DFT results

Formula, Symmetry, Functional, Result, observed
Cs2Sn2Br5I, "Amm2, No. 38", SevenNet-l3i5 (machine-learned potential), heat of formation -1.29 eV/atom, -
rocksalt cadmium selenide, -, LDA, mean atomic volume 21.5 Å3/atom, CdSe (P63mc): volume 28.05 Å³/atom (diffraction)